* La1 O6 Y3 [R3]: PET-OMat-S (machine-learned potential) volume 15.4 Å3/atom
* La3 Pb1 [Pm-3m]: PBE volume 33.0 Å3/atom
* O6 V2 Zn1 [C2]: SevenNet-0 (machine-learned potential) volume 14.7 Å3/atom; vs experimental value: volume = 11.07 Å³/atom (diffraction)
* Ag1 Au2 Pd1 [F-43m]: r2SCAN volume 16.9 Å3/atom